Q: What does DFT-r2SCAN give for zincite (zinc monoxide) (+1% strain along [11̄00], no Poisson relaxation) (remark: without LO-TO splitting)?
A: The highest phonon wavenumber at q = 0 (without LO–TO splitting) is 536 1/cm.
As measured, unstrained ZnO (P63mc) has a highest zone-centre phonon of 551.7 cm⁻¹ (single crystal, 10 K, inelastic neutron scattering).

Q: What does DFT-r2SCAN give for orthorhombic MgPbS₃Sn [#44]?
A: The electron effective mass is 0.27 m₀.

Task: estimate the DFT-HSE06 result for rhombohedral Ga₂HfMgO₆ [#146].
Answer: calculated min. direct gap 5.479 eV

Task: estimate the SG4 result for Sc2CuGa [P4/mmm].
Answer: mean density of states in a window of roughly ±0.2 eV centred on EF 0.868 states/eV per atom, modulus of rigidity (Hill average) 47.13 GPa, E_VRH 120.7 GPa, elastic stiffness c11 172.3 GPa, elastic stiffness c12 27.54 GPa and elastic stiffness c13 75.04 GPa

Task: estimate the DFT-HSE06 result for tetragonal Al₂BIr₂La [#123].
Answer: calculated energy gap 0.00 eV

Q: What does DFT-HSE06 give for monoclinic Co₃Ge₄Ir [#6] (remark: doubtful)?
A: The calculated energy gap is 0.35 eV.

Q: What does r2SCAN+D4 give for tetragonal lithium gallium diselenide (LiGaSe₂) [#122]?
A: The static k value is 8.0.

Q: What does r2SCAN+D3(BJ)-ATM+SOC give for In2Ga3P3As2 [R3m]?
A: The volume is 23.2 Å3/atom.

Q: What does DFT-r2SCAN give for tetragonal Al₂AsSb [#115] (ε_biax = +2.4% in the (001) plane)?
A: The ε⊥ (normal to the (001) plane) is -2.313 %.

Task: estimate the PBEsol+DMFT result for VW2CN2 [C2] (at 10 GPa).
Answer: maximum dynamically screened moment of a d shell in the paramagnetic state 0.141 Bohr magnetons, largest instantaneous d-electron local moment 1.696 Bohr magnetons and mass enhancement m*/m 1.122

Q: What does DFT-HSE06 give for RbBa2SbO [P4/mmm]?
A: The calculated min. direct gap is 0.705 eV.

Task: estimate the MACE-MPA-0 (machine-learned potential) result for rhombohedral Si₅Sn₃ [#160] (remark: without LO-TO splitting).
Answer: highest phonon wavenumber at q = 0 (without LO–TO splitting) 401 1/cm

Task: estimate the DFT-r2SCAN result for Re3N [P-6m2].
Answer: volume 12.2 Å3/atom

Task: estimate the DFT-HSE06 result for monoclinic AlGaI₈Li₂ [#5] (uniaxially strained by +0.75% along [001]).
Answer: calculated min. direct gap 3.814 eV

Q: What does r2SCANh give for tetragonal Ag₂GaInSe₄ [#121]?
A: The calculated min. direct gap is 0.861 eV.
In the lab, AgGa0.5In0.5Se2 (alloy, I-42d) shows a band gap of 1.4 eV (optical transmission edge).

Task: estimate the DFT-r2SCAN result for Ge5SSe2Te2 [R3m] (remark: without LO-TO splitting).
Answer: highest phonon wavenumber at q = 0 (without LO–TO splitting) 243 1/cm

Task: estimate the GW (G0W0@PBE) result for cubic CdF₆Tl₂Zn [#225].
Answer: calculated min. direct gap 6.365 eV

Task: estimate the DFT-PBEsol result for delafossite PdCoO2 [R-3m] (+1.2% shear strain between [11-20] and [0001]).
Answer: electron-phonon resistivity at 300 K 4.4 μΩ cm
In experiments on unstrained PdCoO2 (R-3m), the resistivity is 3.05 μΩ cm (in the basal plane, 295 K, ion-beam-patterned bars).

Task: estimate the DFT-r2SCAN result for RbLi2BiBr3Cl3 [P1] (-0.5% biaxial strain in the (100) plane).
Answer: lowest q = 0 optical phonon frequency ν_opt (minus sign if imaginary) 38.24 1/cm, average high-frequency dielectric constant 2.939 and orientationally averaged refractive index in the long-wavelength limit 1.714

Q: What does MACE-MPA-0 (machine-learned potential) give for trigonal Br₃Li₆N [#164]?
A: The formation enthalpy is -1.15 eV/atom.

Task: estimate the DFT (LDA) result for rhombohedral sodium iodate (NaIO₃) [#160].
Answer: volume 15.6 Å3/atom
In experiments on NaIO3 (Pna21), the volume is 14.94 Å³/atom (diffraction).

Task: estimate the DFT-PBEsol result for tetragonal CdMg₂PtSr [#107].
Answer: bulk modulus B 49 GPa

Task: estimate the PET-MAD-S 1.6 (machine-learned potential) result for Rb2NbSeCl5 [I4mm] (at 4 GPa).
Answer: volume 24.9 Å3/atom

Task: estimate the DFT-r2SCAN result for tetragonal AuCr₂Ir₅ [#139].
Answer: mean density of states in a window of roughly ±0.4 eV centred on EF 0.879 states/eV per atom, DOS spin polarization near EF 40.29 %, highest Γ-point phonon frequency of the simulation cell 240.1 1/cm, maximum atom-resolved spin moment 2.802 Bohr magnetons and enthalpy of mixing ΔH_mix from the Pm3̄m end members CrIr₃ and CrAu₃ 161.8 meV/atom

Task: estimate the GFN1-xTB (tight binding) result for trigonal AlGaIn₂P₄ [#156] (at 6 gigapascals).
Answer: volume 22.3 Å3/atom

Q: What does DFT-PBEsol give for monoclinic CsLi₂Mg₂O₄Rb [#8]?
A: The volume is 14.4 Å3/atom.

Q: What does DFT-r2SCAN give for NbAs2 [C2/m] (-1.5% biaxial strain in the (100) plane)?
A: The volume is 17.8 Å3/atom.
In experiments on unstrained NbAs2 (C2/m), the volume is 18.01 Å³/atom (295 K, diffraction).

Task: estimate the EAM (force field) result for Nb [Fddd] (+1.5% biaxial strain in the (010) plane) (remark: without LO-TO splitting).
Answer: highest phonon wavenumber at q = 0 (without LO–TO splitting) 182 1/cm

Task: estimate the HLE16 result for FrK4Br5 [Immm].
Answer: calculated min. direct gap 6.317 eV

Task: estimate the SevenNet-l3i5 (machine-learned potential) result for tetragonal Al₂GaIn₂N₅ [#119].
Answer: formation enthalpy -0.59 eV/atom

Task: estimate the MACE-MPA-0 (machine-learned potential) result for rhombohedral CdMgO₂ [#160] (remark: without LO-TO splitting).
Answer: highest phonon wavenumber at q = 0 (without LO–TO splitting) 532 1/cm

Task: estimate the SevenNet-0 (machine-learned potential) result for trigonal GeW₂ [#164].
Answer: formation enthalpy -0.02 eV/atom